First-principles data

| Compound | Space group | System | Theory | Average volume per atom [A^3/atom] | experimental value |
|---|---|---|---|---|---|
| fcc Li | - | - | r²SCAN | 21 | volume 21.35 Å³/atom (diffraction) |
| ordered Na0.25Li1.75Se | P-43m | - | PET-OMAD-S (machine-learned potential) | 19 | - |
| tetragonal HfH2 | - | - | r²SCAN | 9 | volume 8.77 Å³/atom (diffraction) |
| GaCuAg | P3m1 | - | PBEsol | 15 | - |
| NbHfCN | P3m1 | - | PBEsol | 11 | - |
| BiTlS2 | R-3m | at 6 GPa | LAK | 26 | BiTlS2 (R-3m) at ambient pressure: volume 26.59 Å³/atom (295 K, diffraction) |
| famatinite Cu3SbS4 | I-42m | at 8 GPa | PBEsol | 17 | Cu3SbS4 (I-42m) at ambient pressure: volume 19.55 Å³/atom (diffraction) |
| Sc2AlN3 | P-3m1 | +1% biaxial strain in the (10-10) plane | PET-OMat-S (machine-learned potential) | 11 | - |
| RuVN | P4/nmm | - | PBEsol | 10 | - |
| CaGe2 | I4/mmm | - | SevenNet-l3i5 (machine-learned potential) | 24 | - |
| fcc Zr | - | - | PBE | 23 | Zr (Im-3m): volume 23.72 Å³/atom (diffraction) |
| In2AlN2Sb | I-4m2 | - | r²SCAN | 18 | - |